crystal  symmetry  experiment  method  result
Cs2Np2ZrSe6  C2/m  -  r2SCAN+rVV10 shifted to the HSE06 gap  n at 589 nm 2.04
rubidium platinum oxide (RbPtO2)  Cmcm  -  r2SCAN shifted to the HSE06 gap  n at 589 nm 1.70
calcium niobium oxide (Ca2NbO4)  Pbam  -  r2SCAN shifted to the HSE06 gap  n_a(589 nm) 2.09; refractive index along the b axis at 589 nm 2.08; refractive index n in the crystallographic c direction at λ = 589 nm 2.79
RuOClF  Imm2  -  r2SCAN+rVV10 shifted to the HSE06 gap  n_a(589 nm) 2.37; refractive index along the b axis at 589 nm 9.31; refractive index n in the crystallographic c direction at λ = 589 nm 2.09
C20H18Fe3N4O18  P-1  -  r2SCAN+rVV10 shifted to the HSE06 gap  n at 589 nm 1.58
Cr(O2)F2  C2/m  -  r2SCAN+rVV10 shifted to the HSE06 gap  refractive index nearly perpendicular to (100) at a wavelength of 589 nm 1.62; refractive index along the b axis at 589 nm 1.70; refractive index at 4° from [001] at a wavelength of 589 nm 2.53
Ti2TaO6  P42nm  -  r2SCAN+U shifted to the HSE06 gap  n at 589 nm 2.71; birefringence at 589 nm 0.054
CeBr3  Cmcm  CeBr3 (P63/m): refractive index 2.17 (at 532 nm, Pfund's method), refractive index 2.09 (at 380 nm)  r2SCAN+rVV10 shifted to the HSE06 gap  n_a(589 nm) 1.97; refractive index along the b axis at 589 nm 1.89; refractive index n in the crystallographic c direction at λ = 589 nm 1.95
C20H5F5  P-1  -  r2SCAN+rVV10 shifted to the HSE06 gap  n at 589 nm 2.67; birefringence at 589 nm 3.080
NaSeBr4  P-1  -  r2SCAN+rVV10 shifted to the HSE06 gap  n at 589 nm 2.08
cesium copper plutonium selenide (CsCuPuSe3)  Cmcm  -  r2SCAN+rVV10 shifted to the HSE06 gap  n at 589 nm 2.19
sodium osmium oxide (Na6OsO6)  R-3  -  r2SCAN shifted to the HSE06 gap  n at 589 nm 1.23